| formula | space group | case | lab value | method | result |
|---|---|---|---|---|---|
| La3P2Se | C2/m | - | - | BEEF-vdW | density of states within about 0.4 eV of the Fermi level 0.365 states/eV per atom |
| B2 Ga1 N2 P1 | P3m1, No. 156 | - | - | DFT-LDA | density of states within about 0.4 eV of the Fermi level 0.109 states/eV per atom |
| Cu1 Nb6 Ni2 Pt3 | C2/m, No. 12 | - | - | HSE06 hybrid DFT | density of states within about 0.4 eV of the Fermi level 0.497 states/eV per atom |
| Ge2 Pb3 Si2 Sn1 | C2, No. 5 | - | - | LAK | density of states within about 0.4 eV of the Fermi level 0.112 states/eV per atom |
| Bi1 In2 Sb3 Te2 | P1, No. 1 | - | - | DFT (PBEsol) | density of states within about 0.4 eV of the Fermi level 0.347 states/eV per atom; energy of mixing from InSb2Te and InBi2Te in the P-1 structure -4.759 meV/atom |
| Al1 B8 Hf2 Ta1 | P6/mmm, No. 191 | on the lattice of TaNb2AlB8 | - | MS-PBEl | density of states within about 0.4 eV of the Fermi level 0.169 states/eV per atom |
| Nb1 Ni1 Si1 | P4/nmm, No. 129 | - | - | TM | density of states within about 0.4 eV of the Fermi level 0.690 states/eV per atom |
| Ag2 Cu2 La1 Lu1 Zn6 | Imm2, No. 44 | +1.6% biaxial strain in the (010) plane | - | r²SCAN+SOC | density of states within about 0.4 eV of the Fermi level 0.465 states/eV per atom |
| Ba2 Cu1 O3 | Immm, No. 71 | - | - | HISS | density of states within about 0.4 eV of the Fermi level 0.086 states/eV per atom |
| Ni3 O2 Se4 | R3, No. 146 | - | - | TASK | density of states within about 0.4 eV of the Fermi level 0.549 states/eV per atom |
| In3 Ru6 Ta1 Zr2 | Cmmm, No. 65 | - | - | r2SCAN meta-GGA | density of states within about 0.4 eV of the Fermi level 0.471 states/eV per atom; highest zone-centre vibration of the computed cell 237.1 cm⁻¹; energy of mixing from TaRu2In and ZrRu2In in the P4/mmm structure -13.77 meV/atom |
| WC-type VN | P-6m2 | - | VN (Fm-3m): plasma energy 8.04 eV (film, 295 K, Drude-Lorentz fit to published optical spectra), plasma energy 6.4 eV (film, 300 nm, spectroscopic ellipsometry) | r2SCAN meta-GGA | density of states within about 0.4 eV of the Fermi level 0.195 states/eV per atom; Drude plasma energy (mean over directions) 1.588 eV; Drude plasma energy (in the basal plane) 1.645 eV; Drude plasma energy (along c) 1.469 eV; resistivity times mean free path, ρλ (mean over directions) 66.11 10⁻¹⁶ Ω m²; resistivity times mean free path, ρλ (in the basal plane) 61.04 10⁻¹⁶ Ω m² |
| Ag1 Li3 Ru2 Sc6 | I4mm, No. 107 | - | - | r²SCAN+rVV10 | density of states within about 0.4 eV of the Fermi level 0.758 states/eV per atom; energy of mixing from Sc3RuAg2 and Sc3RuLi2 in the P4/mmm structure -14.66 meV/atom |
| Pt6 Ta1 V1 | Cmmm, No. 65 | - | - | DFT (PBEsol) | density of states within about 0.4 eV of the Fermi level 0.692 states/eV per atom; spin polarisation near the Fermi level 15.14 %; shear modulus (Hill average) 126.1 GPa; Young's modulus (Hill average) 329.6 GPa; highest zone-centre vibration of the computed cell 194.1 cm⁻¹; largest spin moment on one atom 0.695 μB |
| Ca3 Mg1 N4 Rh4 | I-42m, No. 121 | - | - | MS-B86bl | density of states within about 0.4 eV of the Fermi level 0.426 states/eV per atom; energy of mixing from CaRhN and MgRhN in the P42/mmc structure 7.777 meV/atom |
| Ca4 Nb1 P6 Ta1 | C2, No. 5 | - | - | r2SCAN meta-GGA | density of states within about 0.4 eV of the Fermi level 0.131 states/eV per atom |
| Fe1 Ni2 Pt2 | C2/m, No. 12 | - | - | PBEsol+SOC | density of states within about 0.4 eV of the Fermi level 1.241 states/eV per atom; largest spin moment on one atom 2.737 μB; largest orbital moment on one atom, in size 0.051 μB |
| As1 Fe4 Sb1 | Imma, No. 74 | - | - | DFT (PBEsol) | density of states within about 0.4 eV of the Fermi level 0.971 states/eV per atom; spin polarisation near the Fermi level -24.03 %; largest spin moment on one atom 2.535 μB |
| Cd2 Cu1 Ti2 Zr1 | I4/mmm, No. 139 | on the lattice of ZrTi2CuIn2 | - | DFT (PBEsol) | density of states within about 0.4 eV of the Fermi level 1.143 states/eV per atom; spin polarisation near the Fermi level -3.17 %; largest spin moment on one atom 0.678 μB |
| La6 P4 S1 Se1 | C2/m, No. 12 | - | - | AM05 | density of states within about 0.4 eV of the Fermi level 0.309 states/eV per atom |
| Cr2 Mn1 Mo3 V6 | Cmmm, No. 65 | - | - | vdW-DF-C09 | density of states within about 0.4 eV of the Fermi level 0.756 states/eV per atom |
| Cd4 S2 Se1 Te1 | I-4m2, No. 119 | - | - | DFT-LDA | density of states within about 0.4 eV of the Fermi level 0.295 states/eV per atom |
| Ag1 Cu1 Ga2 Pt4 | Cmmm, No. 65 | - | - | r²SCAN+D3(BJ)-ATM | density of states within about 0.4 eV of the Fermi level 0.238 states/eV per atom |
| Co1 Mo3 | C2/m, No. 12 | - | - | DFT (PBEsol) | density of states within about 0.4 eV of the Fermi level 1.063 states/eV per atom; spin polarisation near the Fermi level -17.48 %; highest zone-centre vibration of the computed cell 268.9 cm⁻¹; largest spin moment on one atom 1.087 μB |
| Cr1 Pd2 Zn1 | Fmmm, No. 69 | - | - | r2SCAN meta-GGA | density of states within about 0.4 eV of the Fermi level 0.512 states/eV per atom; shear modulus (Hill average) 57.14 GPa; Young's modulus (Hill average) 151.9 GPa; highest zone-centre vibration of the computed cell 240.8 cm⁻¹; largest spin moment on one atom 3.595 μB; Poisson's ratio (Hill average) 0.329 |
| C1 Co1 N2 | P63/mmc, No. 194 | - | - | AM05 | density of states within about 0.4 eV of the Fermi level 0.449 states/eV per atom |
| Co1 Mo1 W2 | Ama2, No. 40 | - | - | DFT (PBEsol) | density of states within about 0.4 eV of the Fermi level 1.113 states/eV per atom; spin polarisation near the Fermi level -12.57 %; shear modulus (Hill average) 135.4 GPa; Young's modulus (Hill average) 351.6 GPa; highest zone-centre vibration of the computed cell 311.1 cm⁻¹; largest spin moment on one atom 0.889 μB |
| Mo1 S7 Se1 Sn3 | P3m1, No. 156 | - | - | rVV10 | density of states within about 0.4 eV of the Fermi level 0.309 states/eV per atom |
| Ag1 Au2 Mg3 Pd6 | C2/m, No. 12 | - | - | DFT (PBEsol) | density of states within about 0.4 eV of the Fermi level 0.505 states/eV per atom; shear modulus (Hill average) 48.42 GPa; Young's modulus (Hill average) 130.5 GPa; highest zone-centre vibration of the computed cell 254.8 cm⁻¹; energy of mixing from MgPd2Ag and MgPd2Au in the P4/mmm structure -1.137 meV/atom; Poisson's ratio (Hill average) 0.348 |
| Bi2 Ni1 Pd8 Pt1 | C2/m, No. 12 | at 3 GPa | - | DFT (PBEsol) | density of states within about 0.4 eV of the Fermi level 0.864 states/eV per atom |
| Ge4 Si1 Sn7 | P3m1, No. 156 | +0.8% biaxial strain in the (0001) plane | - | DFT (PBEsol) | density of states within about 0.4 eV of the Fermi level 0.133 states/eV per atom; energy relative to the unstrained cell 1.126 meV/atom; mean in-plane stress, positive in tension 0.780 GPa |
| TaVCu6Zn4 | I4/mmm | +2.4% shear strain between [110] and [001] | - | MS-B86bl | density of states within about 0.4 eV of the Fermi level 0.487 states/eV per atom |